DFT results

At the r²SCAN level, TaFeAs (space group #62) shows a C* value in CIELAB colour space of 1, a L* value of 77.3, a colour coordinate a* of 0.00, a yellowness (b*) of 1, a minimum plasma energy over polarizations of 1.42 eV and an Ep,mid/Ep,max of the three principal plasma energies of 0.90. According to r²SCAN, ZnInAsTe (space group #160) (temperature: 600, carriers: holes, doping: 19) has a hole mobility μh at 600 K along the second-highest-mobility axis (AMSET) of 55 cm²/(V s), a polar optical phonon (POP) fraction of intrinsic hole scattering at 600 K of 92 %, a Fröhlich scattering rate for holes in the pristine material at 600 K of 57.4 per ps, an AMSET carrier mobility at a p-type doping level of 10¹⁹ cm⁻³ and T = 600 K of 44 cm²/(V s), an AMSET electrical conductivity at 600 K for a hole concentration of 10¹⁹ cm⁻³ of 71 S/cm and a p-type PF_max (AMSET, best axis, 600 K) of 20.8 μW/(cm K²). At the r²SCAN+rVV10 level, silver(I) sulfide (Ag₂S) (space group #63) shows an average volume per atom of 19.4 Å³ per atom. In the lab, Ag2S (P21/c) shows a volume of 17.97 Å³/atom (diffraction). At the GGA-PBEsol level, IrIn₅ (space group #140) shows an average volume per atom of 22.1 Å³ per atom. According to r²SCAN's bands fitted to HSE06's (with spin-orbit coupling), GeSe2 (space group Fdd2) has an input bandgap (HSE06+SOC) of 2.42 eV. According to r²SCAN, Ni₂PtGa (space group #123) has a compression modulus of 212 GPa. At the r²SCAN+rVV10 level, TaTeS (space group #11) shows a crystal density of 8.08 g cm⁻³, a formation energy ΔEcp relative to the most competing phases of 59 meV per atom, a cohesive energy (E_coh) of 5.43 eV per atom and a density of states at the Fermi level of 0.41 per eV per atom. At the HSE level, Cs3SbS3 (space group P213) shows a theoretical band gap of 3.53 eV. At the r²SCAN level, rock-salt hafnium monocarbide (space group #225) shows a magnetic moment per atom of 0.00 μB/atom. At the r²SCAN, Reuss's bound at 300 K level, MgTa2N3 (space group P63/mcm) shows a bulk modulus in the Reuss approximation at room temperature from the r2SCAN meta-GGA of 284.6 GPa. According to r²SCAN+U, Na₄FeO₃ (space group #9) has a compression modulus of 51 GPa. At the r²SCAN+U level, alpha-vanadia (space group #59) shows a crystal density of 3.38 g cm⁻³ and a formation energy ΔEcp relative to the most competing phases of 11 meV per atom. Experiment gives it a density of 3.357 g/cm³ (rhombic, 291 K). At the r²SCAN level, Nd₂CoS (space group #63) shows a crystal density of 6.53 g cm⁻³, a formation energy ΔEcp relative to the most competing phases of 19 meV per atom and a density of states at the Fermi level of 0.32 per eV per atom. According to HSE, YVO₂(SeO₃)₂ (space group #14) has a magnetic moment per atom of 0.00 μB/atom. At the HSE level, calcium indate (CaIn₂O₄) (space group #62) shows a theoretical smallest direct gap of 3.58 eV, a theoretical E_gap with SO coupling of 3.57 eV, a crystal density of 6.31 g cm⁻³ and a formation energy ΔEcp relative to the most competing phases of 9 meV per atom. Experimentally, it has a band gap of 3.88 eV (orthorhombic, powder, diffuse reflectance). At the r²SCAN+U level, CaCrF5 (space group C2/c) shows an average volume per atom of 14.1 Å³ per atom. As measured, CaCrF5 (C2/c) has a volume of 14.11 Å³/atom (diffraction). According to r²SCAN, SrMg₄Ge₃ (space group #123) has a crystal density of 3.70 g cm⁻³, a formation energy ΔEcp relative to the most competing phases of 0 meV per atom, a cohesive energy (E_coh) of 3.00 eV per atom and a density of states at the Fermi level of 0.10 per eV per atom. At the r²SCAN+U level, Ba2MgTiO5 (space group Ima2) (remark: without LO-TO splitting) shows a top zone-centre optical mode of 754 cm⁻¹. At the r²SCAN level, the (210) HfRe surface (space group #221) shows a work function Φ of 3.94 eV. According to r²SCAN, the (100) ScTiN₂ surface (space group #141) has a work function Φ of 2.36 eV. According to r²SCAN, La₃Pd₄Zn₇ (space group #71) has a crystal density of 8.06 g cm⁻³, a formation energy ΔEcp relative to the most competing phases of 12 meV per atom, a cohesive energy (E_coh) of 3.37 eV per atom and a density of states at the Fermi level of 0.54 per eV per atom. According to r²SCAN, Fe₄CoGe (space group #123) (remark: the magnetic order is undecided) has a maximum local magnetic moment of 2.98 μ_B, a net magnetization of 1.99 T, a modulus of the electron spin polarization P(EF) of 31 % and an energy gain of the FM state over the most stable alternative spin configuration of 2 meV per magnetic atom. At the r²SCAN level, Zn₃InGaO₆ (space group #160) shows a r2SCAN Boltzmann-transport lattice thermal conductivity κl along the best-conducting direction at room temperature of 27.76 W m-1 K-1. According to r²SCAN+rVV10, GeNbTe₆ (space group #12) has an average volume per atom of 29.2 Å³ per atom. According to r²SCAN, Ag₂MgGeO₄ (space group #82) has a compression modulus of 103 GPa. According to DD-r²SCANH with spin-orbit coupling, zinc cyanamide (ZnCN₂) (space group #122) has a theoretical band gap of 6.10 eV. As measured, it has a band gap of 4.32 eV (indirect gap). At the r²SCAN level, Rb₂CrO₃ (space group #15) shows an average volume per atom of 17.0 Å³ per atom. At the r²SCAN+rVV10 level, HgIn₂Se₃ (space group #160) shows an average volume per atom of 29.5 Å³ per atom. At the r²SCAN+rVV10 level, Bi₂Te₂S (space group #62) shows a crystal density of 7.51 g cm⁻³, a formation energy ΔEcp relative to the most competing phases of 60 meV per atom and a cohesive energy (E_coh) of 2.89 eV per atom. When Bi2Te2S (tetradymite, R-3m) is measured, the density is 7.5 g/cm³ (natural mineral). According to derived from displacements and Berry phases for the dielectric response (r²SCAN), La₃FeO₆ (space group #36) has an average frequency ω_avg of the polar lattice vibrations of 197 cm⁻¹. At the Boltzmann transport at a constant relaxation time (r²SCAN's bands fitted to HSE06's, with spin-orbit coupling) level, BaSe2S (space group P21) (temperature: 600, bands: hse06, doping: 19) shows a S (p = 10¹⁹ cm⁻³, T = 600 K, constant τ) of 505 μV/K, a conductivity mass of holes (p = 10¹⁹ cm⁻³, T = 600 K) of 1.78 m_e, a Nv*K* (p-type, 10¹⁹ cm⁻³, 600 K) of 1.7, a p-type PF_max (600 K, τ = 10 fs) of 24.8 μW/(cm K²), a p-type PF_max (best axis, 600 K, τ = 10 fs) of 37.6 μW/(cm K²) and a p-type power factor anisotropy at 600 K (best-axis peak over worst-axis value at the same doping) of 2.4. According to HSEsol, Mg₂CdSe₃ (space group #36) (remark: without LO-TO splitting) has a top zone-centre optical mode of 290 cm⁻¹.